{"formula": "Sr₃Bi₂O₄Te₂", "sg": "R3̄m, No. 166", "xc": "SevenNet-l3i5+D3(BJ) (machine-learned potential)", "atomic volume [Å3/atom]": 21.4}
{"formula": "CePtSi", "sg": "I41md", "case": "at 1.5 GPa", "xc": "rVV10+SOC", "atomic volume [Å3/atom]": 21.1}
{"formula": "Sc₅HfN₆", "sg": "C2/m, No. 12", "case": "under uniaxial strain of -1.5% in the [100] direction", "xc": "DFT-PBEsol", "atomic volume [Å3/atom]": 11.1}
{"formula": "TlPtBiO₆", "sg": "P312, No. 149", "xc": "DFT-PBEsol", "atomic volume [Å3/atom]": 13.2}
{"formula": "trizinc diantimonide", "sg": "C2/m, No. 12", "case": "+1.2% (010) biaxial strain", "xc": "DFT-PBEsol", "atomic volume [Å3/atom]": 24.8}
{"formula": "Pb₃MgS₄", "sg": "P4/mmm, No. 123", "xc": "MACE-MPA-0 (machine-learned potential)", "atomic volume [Å3/atom]": 25.3}
{"formula": "B19 VPt", "xc": "DFT-PBEsol", "atomic volume [Å3/atom]": 13.8, "measured": "VPt (P4/mmm): volume = 14.08 Å³/atom (diffraction)"}
{"formula": "kotulskite (PdTe)", "sg": "P63/mmc", "xc": "DFT-r2SCAN", "atomic volume [Å3/atom]": 21.8, "measured": "volume = 21.17 Å³/atom (diffraction)"}